First-principles data

When a V_Al⁰ center (next to 6 Al, 2 Pt, 4 Rh and 2 Ru) in orthorhombic RuRhPtAl3 (Amm2) (24 atoms/cell) is calculated with r2SCAN, the density of states within about 0.4 eV of the Fermi level is 0.215 states/eV per atom.
We ran r2SCAN+rVV10 on a P_S center (next to 3 Mo) in hexagonal MoTaS4 (P-6m2) (1 in every 16 substituted) and found that its density of states within about 0.4 eV of the Fermi level is 0.449 states/eV per atom.
When a Mn_Ir⁰ center in cubic Mn3Ir (Pm-3m) (32 atoms/cell) is calculated with r2SCAN, the density of states within about 0.4 eV of the Fermi level is 0.888 states/eV per atom, the spin polarisation near the Fermi level is -28.06 %, the net spin moment of the cell is 103.4 μB and the largest spin moment on one atom is 4.064 μB.
We ran PBEsol on BaSrZn4AlSn3 (I212121) (remark: doubtful) and found that its density of states within about 0.4 eV of the Fermi level is 0.250 states/eV per atom.
We ran PBEsol on a Si_Sb center in hexagonal Pd2InSb (P-6m2) (1 in every 8 substituted) and found that its density of states within about 0.4 eV of the Fermi level is 0.465 states/eV per atom.
When monoclinic Sr4Ni4Sn2SiGe5 (Cm) is calculated with HSEsol, the density of states within about 0.4 eV of the Fermi level is 0.365 states/eV per atom.
We ran LDA on a Mn_Nb center in L12 NbRu3 (1 in every 8 substituted) and found that its density of states within about 0.4 eV of the Fermi level is 1.102 states/eV per atom, its spin polarisation near the Fermi level is 0.32 % and its largest spin moment on one atom is 0.304 μB.
We ran LDA on hexagonal MnCoGe (P63/mmc) and found that its density of states within about 0.4 eV of the Fermi level is 0.870 states/eV per atom, its spin polarisation near the Fermi level is -14.80 % and its largest spin moment on one atom is 2.228 μB. In the lab, it shows an ordered moment of 2.4 μB (hexagonal Ni2In-type, for Mn, NMR).
We ran r2SCAN-L on cubic Sc3NbO (Pm-3m) and found that its density of states within about 0.4 eV of the Fermi level is 1.086 states/eV per atom.
We ran MS-PBEl on a V_Ti⁰ center (next to 4 O) in tetragonal Ti8CO4 (P-4m2) (26 atoms/cell) and found that its density of states within about 0.4 eV of the Fermi level is 0.625 states/eV per atom.
When a La_Sr center in tetragonal Sr2NiTaO6 (I4/m) (1 in every 8 substituted) is calculated with r2SCAN, the density of states within about 0.4 eV of the Fermi level is 0.124 states/eV per atom, the spin polarisation near the Fermi level is 93.85 %, the net spin moment of the cell is 5 μB and the largest spin moment on one atom is 1.157 μB.
When monoclinic PdNb2Se6 (C2/m) is calculated with r2SCAN-L, the density of states within about 0.4 eV of the Fermi level is 0.203 states/eV per atom.
When a V_Ca⁰ center in tetragonal CaCu2P2 (I4/mmm) (25 atoms/cell) is calculated with HSE12s, the density of states within about 0.4 eV of the Fermi level is 0.134 states/eV per atom.
We ran HSE03 on a neutral C vacancy (site 3 of 3) in Hf3Ti2C5 (Immm) (30-atom cell) and found that its density of states within about 0.4 eV of the Fermi level is 0.138 states/eV per atom.
We ran PBEsol on a Te_Rh⁰ center (4-fold site) in trigonal Rh2Te (P31m) (27 atoms/cell) (remark: doubtful: a label or description may not fit the structure that was computed) and found that its density of states within about 0.4 eV of the Fermi level is 0.460 states/eV per atom.
We ran r2SCAN+rVV10 on a V_Zr⁰ center in hexagonal Hf3Zr3GaBi2 (P-62m) (27 atoms/cell) and found that its density of states within about 0.4 eV of the Fermi level is 0.537 states/eV per atom.
We ran PBEsol on Mn substituting for Mo (next to 8 Mo) in NbMo3 (Fm-3m) (16.7% Mn) (remark: doubtful: the average over energy may be far from the value at the Fermi level itself, and can even change the other way) and found that its density of states within about 0.4 eV of the Fermi level is 0.698 states/eV per atom.
When a Re_Mn center in tetragonal Hf2MnB2 (P4/mbm) (1 in every 6 substituted) is calculated with PBEsol, the density of states within about 0.4 eV of the Fermi level is 0.405 states/eV per atom.
We ran HSE06 on a Pb_Sb center in hexagonal Y6FeSb2 (P-62m) (1 in every 6 substituted) (remark: doubtful: the cells may be in different spin or electronic states, so their differences needn't come from the stated change) and found that its density of states within about 0.4 eV of the Fermi level is 0.501 states/eV per atom, its spin polarisation near the Fermi level is 1.93 %, its net spin moment of the cell is 6.677 μB and its largest spin moment on one atom is 3.242 μB.
We ran PBEsol on Mg4PdAg2Sn (R-3m) and found that its density of states within about 0.4 eV of the Fermi level is 0.292 states/eV per atom.
We ran r2SCAN on an Al_In center (site 2 of 2) in tetragonal Mg12RhIn3 (P4/mmm) (with 16.7% aluminum) and found that its density of states within about 0.4 eV of the Fermi level is 0.411 states/eV per atom.
We ran r2SCAN+rVV10 on a neutral Co-on-Sc antisite in ScCoNiGa (F-43m) (32-atom cell) and found that its density of states within about 0.4 eV of the Fermi level is 0.353 states/eV per atom, its spin polarisation near the Fermi level is 32.97 %, its net spin moment of the cell is 14 μB and its largest spin moment on one atom is 2.211 μB.
We ran PBEsol on a Sn_Pd⁰ center (site 1 of 3) in tetragonal Sr2Pd4Sn3As (P-4m2) (30 atoms/cell) and found that its density of states within about 0.4 eV of the Fermi level is 0.478 states/eV per atom.
We ran HISS on a neutral In vacancy (site 1 of 3) in MgLa2Zn3In4 (P-4m2) (30-atom cell) and found that its density of states within about 0.4 eV of the Fermi level is 0.299 states/eV per atom.
When Ba3Zn2Sn4 (C2/m) is calculated with BEEF-vdW, the density of states within about 0.4 eV of the Fermi level is 0.333 states/eV per atom.
We ran mBEEF on tetragonal La5SiTe4 (I4/m) and found that its density of states within about 0.4 eV of the Fermi level is 0.590 states/eV per atom.
We ran OFR2 on orthorhombic Sr2Pd4ZnP3 (C222) and found that its density of states within about 0.4 eV of the Fermi level is 0.483 states/eV per atom.
When an O_i⁰ center in tetragonal LiPdH (P4/mmm) (48 atoms/cell) is calculated with HSE06, the density of states within about 0.4 eV of the Fermi level is 0.116 states/eV per atom.
When a Cd_Ru center in tetragonal Ru2Al3 (I4/mmm) (1 in every 10 substituted) is calculated with r2SCAN, the density of states within about 0.4 eV of the Fermi level is 0.256 states/eV per atom.
When a Zn_Ga center (6-fold site) in rhombohedral Ni6Ga8Al (R-3) (1 in every 16 substituted) is calculated with r2SCAN, the density of states within about 0.4 eV of the Fermi level is 0.277 states/eV per atom.
When orthorhombic Mo3VSe8 (Pmm2) is calculated with r2SCAN, the density of states within about 0.4 eV of the Fermi level is 0.337 states/eV per atom.
We ran PBEsol+D3(BJ) on a Sn_Te⁰ center in rhombohedral AgSn2TeSe3 (R-3m) (28 atoms/cell) and found that its density of states within about 0.4 eV of the Fermi level is 0.348 states/eV per atom.